First-principles data

Crystal & Space group & System & experiment & Theory & Result \\
\hline
SrNiF₆ & R-3m & at 16 GPa & SrNiF6 (R-3m) at ambient pressure: a = 7.074, c = 6.656 Å (diffraction) & HSE06 & lattice constant a 6.743 Å; cell parameter along the c axis 6.377 Å; mass density 5.165 g/cc; average distance from each atom to its closest neighbor 1.831 Å; shortest Ni nearest-neighbour distance 1.735 Å; distance from nickel to the furthest atom in its first coordination sphere 1.735 Å \\
KCoSe₂ & R3m & - & - & r²SCAN & lattice constant a 3.669 Å; cell parameter along the c axis 21.88 Å; mass density 4.999 g/cc; average distance from each atom to its closest neighbor 2.631 Å \\
PdNi₂AgSn₂ & Cmmm & +2.4% (100) biaxial strain & - & r²SCAN & lattice constant a 5.344 Å; unit cell dimension b 9.513 Å; cell parameter along the c axis 4.303 Å; mass density 8.640 g/cc; average distance from each atom to its closest neighbor 2.645 Å; shortest Pd nearest-neighbour distance 2.672 Å \\
In₂GaN₂As & P3m1 & - & - & r²SCAN & lattice constant a 3.681 Å; cell parameter along the c axis 9.080 Å; mass density 6.271 g/cc; average distance from each atom to its closest neighbor 2.133 Å; shortest In nearest-neighbour distance 2.168 Å; distance from indium to the furthest atom in its first coordination sphere 2.224 Å \\
Hf₂GaN & P6₃/mmc & +1.5% uniaxial strain parallel to [1-100] & - & r²SCAN & lattice constant a 3.238 Å; cell parameter along the c axis 13.77 Å; mass density 11.81 g/cc; average distance from each atom to its closest neighbor 2.396 Å; shortest Hf nearest-neighbour distance 2.239 Å; distance from hafnium to the furthest atom in its first coordination sphere 2.260 Å \\
In₄AsP₃ & Pm-3m & - & - & r²SCAN & lattice constant a 5.545 Å; mass density 6.107 g/cc; average distance from each atom to its closest neighbor 2.773 Å; shortest In nearest-neighbour distance 2.773 Å; distance from indium to the furthest atom in its first coordination sphere 2.773 Å \\
TaAgAl₂ & P4/mmm & - & - & r²SCAN & lattice constant a 2.843 Å; cell parameter along the c axis 8.107 Å; mass density 8.690 g/cc; average distance from each atom to its closest neighbor 2.843 Å \\
L10 IrMn & P4/mmm & - & a = 2.726, c = 3.643 Å (diffraction) & r²SCAN & lattice constant a 2.762 Å; cell parameter along the c axis 3.582 Å; mass density 15.02 g/cc; average distance from each atom to its closest neighbor 2.650 Å; shortest Mn nearest-neighbour distance 2.650 Å; distance from manganese to the furthest atom in its first coordination sphere 2.762 Å \\
LaAg₂GeSi & I4mm & +1.2% (001) biaxial strain & - & r²SCAN & lattice constant a 4.388 Å; cell parameter along the c axis 10.70 Å; mass density 7.340 g/cc; average distance from each atom to its closest neighbor 2.657 Å; shortest Ge nearest-neighbour distance 2.393 Å; distance from germanium to the furthest atom in its first coordination sphere 2.697 Å \\
La4Ag3Zn & P4/mmm & - & - & r²SCAN & lattice constant a 3.810 Å; cell parameter along the c axis 15.11 Å; mass density 7.150 g/cc; average distance from each atom to its closest neighbor 3.276 Å; shortest La nearest-neighbour distance 3.242 Å; distance from lanthanum to the furthest atom in its first coordination sphere 3.838 Å \\
Li₂AgAsS₄ & I-42m & - & - & r²SCAN & lattice constant a 5.655 Å; cell parameter along the c axis 10.43 Å; mass density 3.236 g/cc; average distance from each atom to its closest neighbor 2.289 Å \\
GaAl₂P₂As & I-4m2 & +1.5% uniaxial strain parallel to [110] & - & r²SCAN & lattice constant a 3.934 Å; cell parameter along the c axis 16.51 Å; mass density 3.387 g/cc; average distance from each atom to its closest neighbor 2.390 Å; shortest P nearest-neighbour distance 2.379 Å; distance from phosphorus to the furthest atom in its first coordination sphere 2.385 Å \\
ScNi4Au & F-43m & +2.4% uniaxial strain along [111] & unstrained ScNi4Au (MgSnCu4 type, F-43m): a = 6.828 Å (X-ray powder diffraction) & r²SCAN & lattice constant a 6.781 Å; mass density 10.16 g/cc; average distance from each atom to its closest neighbor 2.514 Å; shortest Au nearest-neighbour distance 2.786 Å; distance from gold to the furthest atom in its first coordination sphere 2.982 Å; mean ε_trans -0.641 % \\
AuSn₂Sb & R-3m & +1% (0001) biaxial strain & - & r²SCAN & lattice constant a 4.239 Å; cell parameter along the c axis 19.97 Å; mass density 8.915 g/cc; average distance from each atom to its closest neighbor 2.913 Å; shortest Au nearest-neighbour distance 2.863 Å; distance from gold to the furthest atom in its first coordination sphere 2.863 Å \\
orthorhombic SiSe₂ & Ibam & at 1 GPa & SiSe2 (Ibam): a = 6.003 Å (quoted from Pearson's Handbook, on the paper's own axes); SiSe2 (Ibam) at ambient pressure: density 3.65 g/cm³ & r²SCAN+D3(BJ) & lattice constant a 5.793 Å; cell parameter along the c axis 5.797 Å; mass density 3.932 g/cc; average distance from each atom to its closest neighbor 2.276 Å; shortest Si nearest-neighbour distance 2.276 Å; distance from silicon to the furthest atom in its first coordination sphere 2.276 Å \\
B₂NP & P-4m2 & - & - & r²SCAN & lattice constant a 2.904 Å; cell parameter along the c axis 8.170 Å; mass density 3.210 g/cc; average distance from each atom to its closest neighbor 1.751 Å \\
AsSeCl & C2/m & at 3 GPa & - & rVV10 & lattice constant a 12.04 Å; unit cell dimension b 3.720 Å; cell parameter along the c axis 6.394 Å; mass density 4.486 g/cc; average distance from each atom to its closest neighbor 2.642 Å; shortest Se nearest-neighbour distance 2.575 Å \\
InAl₃N₄ & P3m1 & +2% uniaxial strain parallel to [0001] & - & r²SCAN & lattice constant a 3.190 Å; cell parameter along the c axis 10.68 Å; mass density 4.446 g/cc; average distance from each atom to its closest neighbor 1.924 Å; shortest N nearest-neighbour distance 1.882 Å; distance from nitrogen to the furthest atom in its first coordination sphere 2.078 Å \\
BaTi₂As₂O & P4/mmm & - & a = 4.046, c = 7.272 Å (powder) & PBEsol & lattice constant a 4.002 Å; cell parameter along the c axis 7.219 Å; mass density 5.730 g/cc; average distance from each atom to its closest neighbor 2.453 Å; average distance between Ti and its 2 nearest neighbours 2.001 Å \\
AgMg3Zn2 & Amm2 & - & - & r²SCAN & lattice constant a 4.672 Å; unit cell dimension b 8.744 Å; cell parameter along the c axis 5.180 Å; mass density 4.889 g/cc; average distance from each atom to its closest neighbor 2.820 Å \\
Zr₅Mo & C2/m & - & - & r²SCAN & lattice constant a 11.10 Å; unit cell dimension b 3.414 Å; cell parameter along the c axis 7.366 Å; mass density 7.000 g/cc; average distance from each atom to its closest neighbor 2.884 Å; lattice angle β of the conventional cell 110.1 degrees \\
Be3ZnSe4 & P-43m & - & - & r²SCAN & lattice constant a 5.296 Å; mass density 4.564 g/cc; average distance from each atom to its closest neighbor 2.277 Å \\
HfSe & P-6m2 & - & - & r²SCAN & lattice constant a 3.515 Å; cell parameter along the c axis 3.614 Å; mass density 11.06 g/cc; average distance from each atom to its closest neighbor 2.717 Å; shortest distance between hafnium and a neighbouring atom 2.717 Å \\
CuS₂ & Pnnm & - & CuS2 (pyrite type, Pa-3): density 4.24 g/cm³ & r²SCAN & lattice constant a 4.708 Å; unit cell dimension b 5.817 Å; cell parameter along the c axis 3.585 Å; mass density 4.318 g/cc; average distance from each atom to its closest neighbor 2.163 Å \\
CaRhN & P4/mmm & - & - & r²SCAN & lattice constant a 3.587 Å; cell parameter along the c axis 3.749 Å; mass density 5.406 g/cc; average distance from each atom to its closest neighbor 2.095 Å; average distance between Ca and its 4 nearest neighbours 2.536 Å \\
HfZr₂S₂Se₄ & P3m1 & -0.75% (0001) biaxial strain & - & r²SCAN+D3(BJ) & lattice constant a 3.707 Å; cell parameter along the c axis 18.30 Å; mass density 5.652 g/cc; average distance from each atom to its closest neighbor 2.619 Å; shortest Hf nearest-neighbour distance 2.544 Å; distance from hafnium to the furthest atom in its first coordination sphere 2.671 Å \\
Ag2ZnSiS4 & Pc & - & density 4.366 g/cm³ (monoclinic, calculated from X-ray cell) & HSE06 & lattice constant a 6.442 Å; unit cell dimension b 6.603 Å; cell parameter along the c axis 10.21 Å; mass density 4.292 g/cc; average distance from each atom to its closest neighbor 2.264 Å; lattice angle β of the conventional cell 128.8 degrees \\
GaAlAsSb & R3m & -1% (0001) biaxial strain & - & r²SCAN & lattice constant a 4.155 Å; cell parameter along the c axis 20.65 Å; mass density 4.734 g/cc; average distance from each atom to its closest neighbor 2.509 Å; shortest Al nearest-neighbour distance 2.457 Å; distance from aluminum to the furthest atom in its first coordination sphere 2.600 Å \\
Al5PSb4 & I-4 & -1.2% biaxial strain in the (001) plane & - & r²SCAN & lattice constant a 9.420 Å; cell parameter along the c axis 6.104 Å; mass density 4.003 g/cc; average distance from each atom to its closest neighbor 2.521 Å; shortest Al nearest-neighbour distance 2.393 Å; distance from aluminum to the furthest atom in its first coordination sphere 2.669 Å \\
periclase (MgO) & - & +0.75% uniaxial strain parallel to [111] & unstrained MgO (Fm-3m): a = 4.21 Å (powder, X-ray diffraction); unstrained MgO (periclase, Fm-3m): density 3.58 g/cm³ (298 K) & r²SCAN & lattice constant a 4.202 Å; mass density 3.607 g/cc; average distance from each atom to its closest neighbor 2.101 Å; shortest Mg nearest-neighbour distance 2.101 Å; distance from magnesium to the furthest atom in its first coordination sphere 2.101 Å; mean ε_trans -0.105 % \\
ScTi₃N₄ & Cmmm & - & - & PBEsol & lattice constant a 6.034 Å; unit cell dimension b 8.520 Å; cell parameter along the c axis 3.010 Å; mass density 5.249 g/cc; average distance from each atom to its closest neighbor 2.112 Å \\
AlB2N3 & P-4m2 & at 4.5 GPa & - & HSE06 & lattice constant a 2.686 Å; cell parameter along the c axis 11.79 Å; mass density 3.537 g/cc; average distance from each atom to its closest neighbor 1.649 Å; shortest N nearest-neighbour distance 1.597 Å; distance from nitrogen to the furthest atom in its first coordination sphere 1.801 Å \\